First-principles data

trigonal CdHgS4Zn2 (space group P3m1), +3% (0001) biaxial strain | PBEsol | average volume per atom: 22.9 A^3/atom
rhombohedral Ge3Sc2Se6 (space group R3m) | LDA | average volume per atom: 21.9 A^3/atom
NiCuAl2 (space group P4/mmm), +1.2% biaxial strain in the (001) plane | MACE-MPA-0 (machine-learned potential) | average volume per atom: 12.5 A^3/atom
TiNb3Ru8Al4 (space group R-3m), -1.2% biaxial strain in the (0001) plane | PBEsol | average volume per atom: 14.0 A^3/atom
orthorhombic chromium monoboride, +1% [010] uniaxial strain | PET-OMat-S (machine-learned potential) | average volume per atom: 8.4 A^3/atom [observed: unstrained CrB (Cmcm): volume = 8.55 Å³/atom (diffraction)]
K2Sn2Se5 (space group C2/c), -1% biaxial strain in the (010) plane | PET-OMat-S (machine-learned potential) | average volume per atom: 31.7 A^3/atom
rhombohedral Cd2SSe3Sn2 (space group R3m) | PET-MAD-S 1.6 (machine-learned potential) | average volume per atom: 24.4 A^3/atom
orthorhombic PbSiSn2 (space group Pmm2), +0.75% [010] uniaxial strain | PBEsol | average volume per atom: 32.3 A^3/atom
monoclinic CdMnS2 (space group Cm), +1.2% [100] uniaxial strain | PET-OMat-S (machine-learned potential) | average volume per atom: 24.2 A^3/atom
tetragonal GeSb2Se4 (space group I-4m2), at p = 1.5 GPa | r2SCAN | average volume per atom: 25.4 A^3/atom
cubic Ba2O6SnTi (space group Fm-3m), at p = 8 GPa | rigid-ion Morse (force field) | average volume per atom: 12.8 A^3/atom
FeSi-type RuSi (space group P213) | PBE | average volume per atom: 13.3 A^3/atom
tetragonal Ca2O6SnTi (space group P4mm) | PBEsol | average volume per atom: 12.5 A^3/atom
Na4SSe (space group P4/mmm), -1% biaxial strain in the (001) plane | r2SCAN+D3(BJ) | average volume per atom: 23.6 A^3/atom
B20 nickel monosilicide (space group P213), +2% [001] uniaxial strain | PET-OMat-S (machine-learned potential) | average volume per atom: 11.5 A^3/atom [observed: unstrained NiSi (Pnma): volume = 12.10 Å³/atom (diffraction)]
tetragonal Cu2HgNi (space group P4/mmm) | r2SCAN | average volume per atom: 13.3 A^3/atom